{"compound": "Ti2MgS2Se2", "space_group": "C2/m, no. 12", "method": "HSE06", "calculated E_gap [eV]": 0.00}
{"compound": "Pb4MgS3Se2", "space_group": "Cm, no. 8", "system": "+4.5% shear deformation between [001] and [010]", "method": "HSE06@PBE", "calculated E_gap [eV]": 1.00}
{"compound": "GeGa2Sb2Te7", "space_group": "P-3m1, no. 164", "method": "HSE06", "calculated E_gap [eV]": 0.00}
{"compound": "Al2GaInO6", "space_group": "R3, no. 146", "system": "-1% uniaxial deformation along [0001]", "method": "RPBE", "calculated E_gap [eV]": 2.88}
{"compound": "rock salt indium nitride", "system": "constrained to the ScN lattice", "observed": "unstrained InN (P63mc): band gap 0.7 eV (approximate)", "method": "r2SCAN+SOC", "calculated E_gap [eV]": 1.42}
{"compound": "KGe3P3", "space_group": "Pmc21", "system": "+2.4% biaxial strain in the (001) plane, other dimensions held", "method": "BLYP+D3", "calculated E_gap [eV]": 1.20}
{"compound": "cubic PbHfO3", "space_group": "Pm-3m", "observed": "PbHfO3 (perovskite, Pbam): band gap 3.4 eV (optical measurement)", "method": "PBE", "calculated E_gap [eV]": 2.41}
{"compound": "PaOBr3 (protactinium oxytribromide)", "space_group": "C2/m, no. 12", "system": "+1.2% shear deformation between [100] and [010]", "method": "rVV10", "calculated E_gap [eV]": 1.65}
{"compound": "Hg2Cd4STe5", "space_group": "P3m1, no. 156", "system": "uniaxial ε_[0001] = +2%, ε⊥ = 0", "method": "RPBE", "calculated E_gap [eV]": 0.00}
{"compound": "WTaSe4", "space_group": "P-3m1", "method": "LDA", "calculated E_gap [eV]": 0.00}
{"compound": "AlB3N4", "space_group": "Pmm2", "method": "LDA", "calculated E_gap [eV]": 2.58}
{"compound": "LiKH2O2", "space_group": "Pm, no. 6", "method": "GW (G0W0@PBE)", "calculated E_gap [eV]": 5.80}
{"compound": "KCr3O8", "space_group": "C2/m", "method": "rSCAN", "calculated E_gap [eV]": 1.08}
{"compound": "Ti3TaSi8", "space_group": "Cm", "system": "+1.2% uniaxial strain along [010]", "method": "PBEsol", "calculated E_gap [eV]": 0.00}
{"compound": "SrI2 (strontium iodide)", "space_group": "Fm-3m, no. 225", "method": "HSE06@PBE", "calculated E_gap [eV]": 4.06}
{"compound": "Ba3GeO5", "space_group": "I4/mcm", "method": "HSE06@PBE", "calculated E_gap [eV]": 4.38}
{"compound": "Sn2Sb2Se5", "space_group": "Cm, no. 8", "method": "r²SCAN", "calculated E_gap [eV]": 0.00}
{"compound": "ScVPt2", "space_group": "Amm2", "method": "AM05", "calculated E_gap [eV]": 0.00}
{"compound": "NiPtFe6", "space_group": "P4/mmm, no. 123", "system": "+0.75% uniaxial deformation along [110]", "method": "SCAN", "calculated E_gap [eV]": 0.00}
{"compound": "NaGaOSe", "space_group": "Pmm2", "system": "at 2 GPa", "method": "PBE+D4", "calculated E_gap [eV]": 0.00}
{"compound": "NbTaO5", "space_group": "Pmm2, no. 25", "system": "under biaxial strain of +2% in the (001) plane, other dimensions fixed", "method": "PBE", "calculated E_gap [eV]": 1.54}
{"compound": "GaAl2N3", "space_group": "Cm", "system": "-1.2% uniaxial strain along [100]", "observed": "GaAl2N3 (alloy, P63mc): band gap 4.87 eV (film, optical transmittance and reflectance)", "method": "HSE06@PBE", "calculated E_gap [eV]": 4.51}
{"compound": "Al4In2PAs5", "space_group": "Cm, no. 8", "method": "GW (G0W0@PBE)", "calculated E_gap [eV]": 2.02}
{"compound": "ZrOSe", "space_group": "P-4m2, no. 115", "method": "HSE06@PBE", "calculated E_gap [eV]": 1.90}